formula	space group	case	method	remark	result	expt.
orthorhombic GeS	Pnma	Se substituting for S, 1 in 16	rVV10	-	energy of substitution 0.38 eV	-
Cs2Se	Pnma	-	DFT-PBEsol	-	unit cell dimension a 8.800 Å; b lattice parameter 5.447 Å; cell parameter along the c axis 10.69 Å	-
rhombohedral AlLaO3	-	neutral La monovacancy, 40-atom cell, from the pure elements	DFT-PBEsol	-	formation energy E_f 12.52 eV	-
monoclinic ordered Ge0.25Si0.75	C2/m, #12	(001) facet, 20.0 Å film, hydrogen-capped	DFT-PBE	-	surface energy γ relative to the bulk crystal and gas-phase H2 0.503 J/m2	-
orthorhombic Ag6InSn	Pmm2, #25	neutral Ag monovacancy (site 4 of 4), 32-atom cell	DFT-PBE	-	near-Fermi-level density of states (DOS, window half-width ≈ 0.4 eV) 0.316 states/eV per atom	-
trigonal In2GaN3	P3m1, #156	(11-20) facet, 3.4 Å film	DFT-PBE	doubtful: it includes the strain energy of another functional's geometry	γ_surf 1.14 J/m2	-
Pt7Au	Fm-3m	Pd substituting for Pt (next to 2 Au and 10 Pt), 14.3% Pd	DFT-PBE	doubtful	near-Fermi-level density of states (DOS, window half-width ≈ 0.4 eV) 1.303 states/eV per atom	-
trigonal MgCd2SeTe2	P3m1, #156	substitutional Bi impurity at the Te site (next to 4 Cd), 1 in 8	DFT-r2SCAN	doubtful: the moment doesn't fit the electron count, so bands are partly filled on this k-mesh	cell spin magnetic moment 0.777 μ_B; highest spin magnetic moment among all atomic sites 0.226 μ_B	-
orthorhombic Li2PdO2	Immm, #71	(010) facet, 5.7 Å film	HSE06@PBE	-	EA 2.40 eV	-
θ-Al2Cu	I4/mcm	(100) surface, 11.9 Å film	AM05	-	near-Fermi-level density of states (DOS, window half-width ≈ 0.2 eV) 0.397 states/eV per atom	-
monoclinic Hf2TiNbN4	P2/m, #10	-	DFT-PBE	-	unit cell dimension a 5.407 Å; b lattice parameter 3.154 Å; cell parameter along the c axis 5.468 Å	-
Al6AsP2Sb3	Cm	-	r2SCAN+rVV10	-	electron band mass 0.16 m_0	-
monoclinic MoP2	C2/m, #12	(100) facet, 14.9 Å film	DFT-PBEsol	doubtful: it includes the strain energy of another functional's geometry	γ_surf 1.71 J/m2	-
trigonal MoSi2C3	P3m1, #156	neutral Si monovacancy (site 2 of 2), 24-atom cell, from the pure elements	DFT-PBE	-	formation energy E_f 4.74 eV	-
rhombohedral Bi2GaAlO6	R3, #146	substitutional Ti impurity at the Bi site (site 1 of 2), 1 in 8	DFT (LDA)	-	energy of substitution -2.53 eV	-
monoclinic Sn2ZnO3	C2/m, #12	(100) facet, 4.4 Å film	HSE06@PBE	-	EA 3.63 eV	-
LiF	Fm-3m	(110) surface, 9.9 Å film	DFT-r2SCAN	-	EA 0.61 eV	LiF (Fm-3m): electron affinity = 1 eV (nanostructure, 15 nm nanocrystalline film on Si(001), not epitaxial, (e)
tetragonal Fe2CoAl	P4/mmm, #123	(110) facet, 5.8 Å film	EAM (force field)	-	γ_surf 1.56 J/m2	-
rhombohedral ordered Sc0.5Al0.5N	R-3m, #166	neutral Al monovacancy, 28-atom cell	RPBE	-	computed largest energy gap near the Fermi level 1.267 eV; computed gap between the highest occupied and lowest unoccupied levels 0.000 eV	-
cubic K2TaNbO6	Fm-3m, #225	-	DFT-PBE	-	computed largest energy gap near the Fermi level 1.775 eV; computed gap between the highest occupied and lowest unoccupied levels 1.775 eV	KTa0.5Nb0.5O3 (alloy): band gap = 3.6 eV
ferroelectric LiNbO3	R3c	-	DFT (LDA)	doubtful: it includes the strain energy of another functional's geometry	formation energy per atom -2.96 eV per atom	formation enthalpy = -1342 kJ/mol (rhombohedral, powder, 298 K, oxide melt solution calorimetry with thermochemical cycle)
Hf2ZrSnSe8	-	two-dimensional crystal	DFT-HSE06	doubtful: it includes the strain energy of another functional's geometry	E_mix (reference: Hf3ZrSe8 and ZrSn3Se8 sheets of the same type) 25.85 meV/atom	-
orthorhombic ordered Mo0.5W0.5O3	Amm2, #38	-	DFT-PBEsol	-	V/N 14.0 Å^3/atom	-
ZnGa2S4	I-42m	(101) surface, 18.6 Å film	DFT-PBEsol	-	ionization potential (IP) 6.28 eV	-
monoclinic ordered AlP0.5Sb0.5	Cm, #8	(010) facet, 4.1 Å film	DFT (LDA)	-	EA 3.76 eV	-
SnSi3Ge4	P-43m	neutral Ge vacancy, 32-atom cell, from the pure elements	TPSS	doubtful: it includes the strain energy of another functional's geometry	formation energy E_f 1.76 eV	-
rhombohedral PbZnSe2	R3m, #160	-	PET-MAD-S 1.6+D3(BJ) (machine-learned potential)	-	G_VRH 12.21 GPa; E_VRH 31.34 GPa; C11 73.76 GPa; C12 25.49 GPa; C13 8.35 GPa; C33 24.12 GPa	-
MgZnO2	P4/mmm	-	DFT-PBEsol	-	V/N 9.6 Å^3/atom	-
monoclinic IrPtSi2	P21/m, #11	neutral Si-on-Ir antisite defect, 32-atom cell	PW91	-	near-Fermi-level density of states (DOS, window half-width ≈ 0.4 eV) 0.183 states/eV per atom	-
tetragonal MgF2	-	-	DFT-r2SCAN	-	unit cell dimension a 4.605 Å; cell parameter along the c axis 3.035 Å; calculated density 3.215 g/cm^3; mean nearest-neighbor separation 1.972 Å; minimum interatomic distance 1.972 Å	a = 4.62, c = 3.05 Å (rutile), density = 3.148 g/cm³ (sellaite, artificial material)
orthorhombic ordered Hf0.75Zr0.25N	Imm2, #44	(100) facet, 4.7 Å film	PET-OMat-S (machine-learned potential)	-	γ_surf 2.01 J/m2	-
Ge3Si2C	Imm2	-	PET-MAD-S 1.6 (machine-learned potential)	-	bulk modulus 102 GPa	-